Ca₄Cu₃AuGa₂ (Cm), +1% (001) biaxial strain; BEEF-vdW; volume: 23 Å³ per atom
Al3PAs2 (P3m1), at 6 GPa; r²SCAN; calculated smallest direct gap: 2.887 eV
La₂Ni₃Ga (P6̄m2); SevenNet-l3i5 (machine-learned potential); volume: 20 Å³ per atom
AlAsO₄ (Cmcm); LDA (remark: doubtful: it includes the strain energy of another functional's geometry); energy of formation: -2.3 eV per atom [expt.: AlAsO4 (P3121): formation enthalpy -1431.1 kJ/mol (298.15 K)]
PbGe₇ (I4̄2m); r²SCAN (remark: without LO-TO splitting); top optical phonon: 280 cm⁻¹
BaGe₂ (P3̄m1); LDA; calculated band gap: 0.0 eV [expt.: BaGe2 (orthorhombic, Pnma): band gap 1.0 eV]
NaAl₂S₃I (Cm), -1.5% (001) biaxial strain; MACE-MPA-0 (machine-learned potential); volume: 26 Å³ per atom
Ti₆Cd₂Cu (Fmmm); MACE-MPA-0 (machine-learned potential); volume: 17 Å³ per atom
Ge2SeTe (R3m); rVV10; elastic constant C13: 18.48 GPa; elastic constant C33: 32.74 GPa; elastic constant C44: 6.96 GPa; Poisson's ratio (Hill average): 0.331
ordered Mg₀.₅Zn₀.₅SnSe₁.₅Te₀.₅ (Cm); HSE12s; hole mass (harmonic mean over directions): 0.292 m_e
ordered Mg₀.₅Cd₀.₅Cu (I4/mmm), at the lattice parameters of MgAgCu₂; GGA-PBEsol; calculated band gap: 0.0 eV
RbLiHgTe2 (I-4m2); PET-OMAD-S (machine-learned potential); elastic constant C44: 6.81 GPa; Poisson's ratio (Hill average): 0.300; longitudinal speed of sound in a polycrystal: 2.342 km/s; transverse speed of sound in a polycrystal: 1.252 km/s; elastic Debye temperature: 132.6 K
AsScSeTe₂ (R3̄m); rVV10; shear modulus (Hill average): 19.65 GPa; Young's modulus (Hill average): 49.56 GPa; elastic constant C11: 79.45 GPa; elastic constant C12: 22.42 GPa; elastic constant C13: 19.75 GPa
CrFeSe2 (P-4m2); r2SCAN+rVV10 (remark: not the ground state; doubtful; without LO-TO splitting); top optical phonon: 330 cm⁻¹
ordered GaSe₀.₂₅S₀.₇₅ (Cm); r2SCAN+D3(BJ); hole mass (harmonic mean over directions): 0.431 m_e
BaSrCaAs₂ (Cmc2₁); GGA-PBEsol; bulk modulus: 32 GPa
Ga₃As₂Sb (Cm); r²SCAN (remark: doubtful: the gap is so narrow that the bands may be crossed or inverted); calculated band gap: 0.1 eV
ordered In₀.₅Al₀.₂₅Ga₀.₂₅Se (P1); r²SCAN; longitudinal speed of sound in a polycrystal: 2.558 km/s; transverse speed of sound in a polycrystal: 1.482 km/s; elastic Debye temperature: 161.3 K
Sc₄InAl₂N₇ (R3m); GGA-PBEsol; elastic Debye temperature: 785.4 K
Si₃C (C2/m); GGA-PBEsol; lattice constant a: 12.74 Å; lattice constant b: 3.334 Å; lattice constant c: 6.084 Å; density: 2.739 g/cm³; mean distance to the nearest neighbour: 1.961 Å; β of the conventional cell: 115.4 °
ordered Zr₀.₅Ti₀.₅As (P3̄m1); GGA-PBEsol; bulk modulus: 123 GPa
NbAgCu4 (F-43m); r²SCAN; density of states within about 0.2 eV of the Fermi level: 0.469 states/eV per atom
HgF (I4/mmm), at 8 GPa; r2SCAN+D4; volume: 16 Å³ per atom [expt.: HgF (I4/mmm) at ambient pressure: volume 18.25 Å³/atom (diffraction)]
Cd3Zn4Te7 (R3m); GGA-PBEsol; hole mass (harmonic mean over directions): 0.196 m_e; shear modulus (Hill average): 18.49 GPa; Young's modulus (Hill average): 48.85 GPa; elastic constant C11: 72.73 GPa; elastic constant C12: 31.71 GPa